DFT results

Task: estimate the the study of adsorption in HSE06+D4 (starting from r2SCAN's structures) result for a (010) slab of Zn₂BeSi₃As₆ (Fdd2).
Answer: adsorption energy ΔE_H calculated with HSE06+D4 -0.24 eV

Q: What does HSE06 hybrid DFT give for chalcopyrite magnesium silicon arsenide?
A: The computed minimum vertical gap between the valence and conduction bands is 1.78 eV and the computed Eg^SOC is 1.73 eV.
In experiments on it, the optical gap is 1.83 eV (at an unstated temperature) and the band gap is 1.83 eV.

Task: estimate the r2SCAN+rVV10 result for Al₂In₂SbAs₃ (C2).
Answer: shear elastic modulus 33 GPa and Young modulus 85 GPa

Q: What does r2SCAN+rVV10 give for a (012) slab of Rb₂GeCl₄ (Pnma)?
A: The surface energy per unit area is 0.25 J/m².

Task: estimate the r2SCAN+U result for FeB4O7 (Fdd2).
Answer: atomic volume 7.7 A^3/atom

Task: estimate the r2SCAN meta-GGA result for HfInCuS₃ (Cmcm).
Answer: atomic volume 21.0 A^3/atom

Q: What does HSE06 hybrid DFT give for Cs2GeTeSe2 (C2/m)?
A: The E_f is -0.92 eV/atom.

Task: estimate the r2SCAN meta-GGA result for Ag₂Sr₃As₃ (Cmcm).
Answer: atomic volume 27.0 A^3/atom

Q: What does r2SCAN meta-GGA give for Mg3CrO4(SO4)2 (I41/amd)?
A: The D_calc is 3.34 g/cm3 and the cohesive energy is 4.79 eV/atom.

Task: estimate the r2SCAN meta-GGA result for Y7Co6Al5 (Pmc21).
Answer: D_calc 5.33 g/cm3, decomposition energy ΔEd (compound minus competing phases) 58 meV/atom, cohesive energy 4.46 eV/atom and Fermi-level density of states 0.67 per eV per atom

Task: estimate the r2SCAN meta-GGA result for A15 PtTa₃.
Answer: magnetic moment 0.00 μ_B/atom

Q: What does r2SCAN meta-GGA give for Zn₇Zr₆Li (R3̄)?
A: The atomic volume is 17.9 A^3/atom.

Task: estimate the r2SCAN meta-GGA result for Mn₂Hg₂O₇ (Fd3̄m).
Answer: largest local moment 2.38 μB, saturation magnetisation μ_0M_s 0.38 T, Fermi-level spin polarization magnitude 100 % and energy advantage of parallel spin alignment over the best alternative arrangement 97 meV per magnetic atom

Q: What does r2SCAN meta-GGA give for CaY2HfTe6 (C2/m)?
A: The atomic volume is 34.5 A^3/atom.

Q: What does r2SCAN meta-GGA give for WTa₇Si₁₆ (F222)?
A: The D_calc is 9.20 g/cm3, the decomposition energy ΔEd (compound minus competing phases) is 17 meV/atom and the Fermi-level density of states is 0.25 per eV per atom.

Q: What does r2SCAN meta-GGA give for Ru₂O₅ (P4₂/mnm)?
A: The E_f is -0.93 eV/atom.

Q: What does r2SCAN+rVV10 give for ZrTiMoO7 (P21/c)?
A: The E_f is -2.94 eV/atom.

Task: estimate the r2SCAN+rVV10 result for Hf₁₃Be₁₂Te₁₂ (Pmmn).
Answer: B0 63 GPa

Q: What does r2SCAN meta-GGA give for a (112) slab of MgSiB₂ (P4₂/mmc)?
A: The workfunction is 4.18 eV.

Task: estimate the r2SCAN meta-GGA result for Co₂₀Ti₃B₆ (Fm3̄m) (remark: the magnetic order is undecided).
Answer: magnetic moment 0.81 μ_B/atom
Experiment gives Co20Ti3B6 (phase not stated) a saturation moment per atom of 0.469 μB (4.2 K, at 1.8 T).

Q: What does r2SCAN meta-GGA give for Ta₄Ni₉Li₁₀O₂₄ (P1)?
A: The shear elastic modulus is 87 GPa and the Young modulus is 217 GPa.

Q: What does r2SCAN meta-GGA give for CoLiH₃ (Pm3̄m)?
A: The B0 is 95 GPa.

Task: estimate the DFT (PBEsol) result for Al₃Cd₂Ag₄ (R3m).
Answer: shear elastic modulus 38 GPa and Young modulus 102 GPa

Task: estimate the G0W0@r2SCAN result for In3O4F (P-3).
Answer: computed G₀W₀ quasiparticle band gap 3.08 eV